Computed values

BaS·8H2O (Amm2) by r2SCAN+rVV10 => net magnetization 0.0 μB/atom
NaSc2I6 (P3) by r2SCAN+rVV10 => net magnetization 0.0 μB/atom
Rb3CuS2 (R-3c) by r2SCAN+rVV10 => net magnetization 0.0 μB/atom
K3CrO8 (I-42m) by GGA-PBE => net magnetization 0.0 μB/atom
Sr2ZnO2I2 (I4/mmm) by r2SCAN+rVV10 => net magnetization 0.0 μB/atom
GaRuO4 (gallium ruthenium oxide) (I4_1md) by r²SCAN => net magnetization 0.0 μB/atom
MnCoP (manganese cobalt phosphide) (F-43m) by GGA-PBE => net magnetization 1.0 μB/atom; vs experiment: MnCoP (Pnma): saturation moment per atom = 1 μB (approximate)
AlC2CsO6 (C2) by GGA-PBE => net magnetization 0.0 μB/atom
ScBe2Ge2 (scandium beryllium germanide) (P-3m1) by r²SCAN => net magnetization 0.0 μB/atom
CrNbN (P4/nmm) by r²SCAN => net magnetization 0.0 μB/atom
AgF6Te (Fm-3m) by r²SCAN => net magnetization 0.0 μB/atom
Rb2AgNbS4 (rubidium silver niobium sulfide) (Pccm) by r2SCAN+rVV10 => net magnetization 0.0 μB/atom
rock-salt lead telluride by GGA-PBE => net magnetization 0.0 μB/atom
MnCoGe (manganese cobalt germanide) (P4/nmm) by r²SCAN (remark: the magnetic order is undecided) => net magnetization 1.5 μB/atom; vs experiment: MnCoGe (orthorhombic TiNiSi-type, Pnma): saturation moment per atom = 1.287 μB (literature measurement)
PbF2 (lead fluoride) (P-62c) by GGA-PBE => net magnetization 0.0 μB/atom
KLaF4 (potassium lanthanum fluoride) (R-3m) by vdW-DF3-opt2 => net magnetization 0.0 μB/atom